{"compound": "BaTeF6", "space_group": "P2_1/c, No. 14", "method": "r²SCAN+rVV10", "volume [Å³/atom]": 15.3, "observed": "BaTeF6 (Fdd2): volume 16.11 Å³/atom (diffraction)"}
{"compound": "ScNb2MoC3H", "space_group": "P4/mmm, No. 123", "method": "DFT (PBEsol)", "volume [Å³/atom]": 10.7}
{"compound": "PtTe", "space_group": "R-3m", "method": "DFT (r2SCAN)", "volume [Å³/atom]": 24.8, "observed": "volume 22.65 Å³/atom (diffraction)"}
{"compound": "Li2Ge2TeSe2", "space_group": "R-3m, No. 166", "method": "r²SCAN+rVV10", "volume [Å³/atom]": 21.6}
{"compound": "Pb3BiNiNb3O13", "space_group": "Cc, No. 9", "method": "DFT (r2SCAN)", "volume [Å³/atom]": 14.1}
{"compound": "Ga3SiTe2", "space_group": "R3m, No. 160", "method": "r²SCAN+D4", "volume [Å³/atom]": 27.1}
{"compound": "Ir3Ga3P4", "space_group": "Im-3m, No. 229", "method": "DFT (r2SCAN)", "volume [Å³/atom]": 15.2}
{"compound": "SbAsTe3", "space_group": "Pnma, No. 62", "method": "r²SCAN+rVV10", "volume [Å³/atom]": 31.6}
{"compound": "HfN", "space_group": "P63/mmc", "method": "DFT (r2SCAN)", "volume [Å³/atom]": 11.8, "observed": "HfN (Fm-3m): volume 11.53 Å³/atom (diffraction)"}
{"compound": "BePtS2", "space_group": "P4_2/mmc, No. 131", "method": "DFT (r2SCAN)", "volume [Å³/atom]": 16.6}
{"compound": "Nb2VO4", "space_group": "Pbcn", "method": "r²SCAN+U", "volume [Å³/atom]": 11.5}
{"compound": "ScGeTe3", "space_group": "R-3, No. 148", "method": "DFT (r2SCAN)", "volume [Å³/atom]": 32.6}
{"compound": "Sc8CO7", "space_group": "Fm-3m, No. 225", "method": "DFT (r2SCAN)", "volume [Å³/atom]": 11.2}
{"compound": "Cs4ZnBeSn2Te8", "space_group": "Cc, No. 9", "method": "DFT (r2SCAN)", "volume [Å³/atom]": 41.2}
{"compound": "Ca3BeAl6O13", "space_group": "R3m, No. 160", "method": "DFT (r2SCAN)", "volume [Å³/atom]": 13.3}
{"compound": "Rb2Pt", "space_group": "Pn-3m, No. 224", "method": "r²SCAN+rVV10", "volume [Å³/atom]": 57.8}
{"compound": "Ni6TiO8", "space_group": "Fm-3m", "method": "r²SCAN+U+rVV10", "volume [Å³/atom]": 9.7}
{"compound": "GaAl4", "space_group": "R-3m", "method": "revTPSS", "volume [Å³/atom]": 16.3}
{"compound": "K2Sb", "space_group": "R-3m, No. 166", "system": "nonmagnetic calculation", "method": "DFT (r2SCAN)", "volume [Å³/atom]": 40.5}
{"compound": "K2CdSiSe4", "space_group": "Pca2_1, No. 29", "method": "r²SCAN+rVV10", "volume [Å³/atom]": 28.7}
{"compound": "TiNb3O6", "space_group": "P6_322, No. 182", "method": "r²SCAN+U", "volume [Å³/atom]": 11.6}
{"compound": "Ti2SnO6", "space_group": "P-31m, No. 162", "method": "DFT (r2SCAN)", "volume [Å³/atom]": 10.8}
{"compound": "Cr3Ga", "space_group": "Fm-3m, No. 225", "method": "DFT (r2SCAN)", "volume [Å³/atom]": 13.6, "observed": "Cr3Ga (Pm-3n): volume 12.58 Å³/atom (diffraction)"}
{"compound": "dihafnium silicide (Hf2Si)", "space_group": "I4/mcm, No. 140", "method": "DFT (r2SCAN)", "volume [Å³/atom]": 18.5}